Computed values

At the GGA-PBEsol level, Hf3W3Zr2C4 (space group P3m1) shows a volume of 14.5 Å³ per atom.
At the WC level, orthorhombic CoFeMnNi (space group No. 47) (remark: not the ground state) shows a volume of 10.5 Å³ per atom.
At the SevenNet-0+D3(BJ) (machine-learned potential) level, tetragonal CdO2Sn (space group No. 107) shows a volume of 17.9 Å³ per atom.
According to SevenNet-0 (machine-learned potential), IrCo5 (space group C2/m) (+0.5% uniaxial strain along [100]) has a volume of 11.5 Å³ per atom.
Experimentally, SiC (P63mc) has a volume of 10.36 Å³/atom (6-layer polytype, diffraction). At the GGA-PBEsol level, 6H-SiC (space group P63mc) shows a volume of 10.3 Å³ per atom.
At the LDA level, trigonal Mo2SeTe7Ti2 (space group No. 156) (biaxially strained by -0.8% in the (0001) plane) shows a volume of 24.1 Å³ per atom.
At the GGA-PBEsol level, Na3VO4 (space group I-42m) (at 4 GPa) shows a volume of 13.9 Å³ per atom.
At the GGA-PBEsol level, Ca2TiSnO6 (space group P4/mmm) shows a volume of 12.2 Å³ per atom.
At the GGA-PBE level, Ni9Tl5B4 (space group P6/mmm) shows a volume of 13.9 Å³ per atom.
When unstrained O2Si (C2221) is measured, the volume is 15.08 Å³/atom (diffraction). According to GGA-PBE, orthorhombic tridymite (O2Si) (space group No. 20) (+2.4% strain applied along the [100] axis) has a volume of 16.3 Å³ per atom.
According to GFN1-xTB (tight binding), tetragonal In4N5Y (space group No. 87) (biaxially strained by -0.75% in the (001) plane) has a volume of 7.4 Å³ per atom.
At the GGA-PBE level, Zr2Ge2SO (space group P4mm) shows a volume of 16.4 Å³ per atom.
According to PET-OMat-S (machine-learned potential), trigonal ordered Ga0.5Al0.5P (space group No. 156) has a volume of 20.9 Å³ per atom.
At the SevenNet-0 (machine-learned potential) level, tetragonal ordered HgBr0.5I0.5 (space group No. 107) (biaxially strained by +2% in the (110) plane) shows a volume of 39.2 Å³ per atom.
According to PET-OMat-S (machine-learned potential), orthorhombic CSi7 (space group No. 38) (+1% strain applied along the [010] axis) has a volume of 17.7 Å³ per atom.
According to PET-OMAD-S (machine-learned potential), Ta2W (space group Fmmm) (+1.5% uniaxial strain along [100]) has a volume of 17.0 Å³ per atom.
At the LAK level, SiGe (space group P3m1) (+3.6% biaxial strain in the (0001) plane) shows a volume of 23.5 Å³ per atom.
In the lab, Al (Fm-3m) shows a volume of 16.41 Å³/atom (diffraction). At the SCAN level, Al (space group Im-3m) shows a volume of 16.7 Å³ per atom.
Experiment gives BaMnO3 (P63/mmc) a volume of 13.54 Å³/atom (diffraction). According to GGA-PBEsol, 2H-BaMnO3 (space group P63/mmc) has a volume of 13.3 Å³ per atom.
According to GGA-PBE, trigonal AlGa2Sb3 (space group No. 156) (P3m1-type order, 33% pairs of dissimilar atoms) has a volume of 30.1 Å³ per atom.
At the rev-vdW-DF2 level, hexagonal B2In2N3P (space group No. 187) shows a volume of 16.2 Å³ per atom.
According to revTPSS, cubic Laves phase CaPt2 has a volume of 18.4 Å³ per atom.
According to GFN1-xTB (tight binding), trigonal C6NbSi5 (space group No. 156) has a volume of 11.7 Å³ per atom.
According to MACE-MPA-0 (machine-learned potential), MoFeB8 (space group C2/m) (-1.5% uniaxial strain along [010]) has a volume of 7.8 Å³ per atom.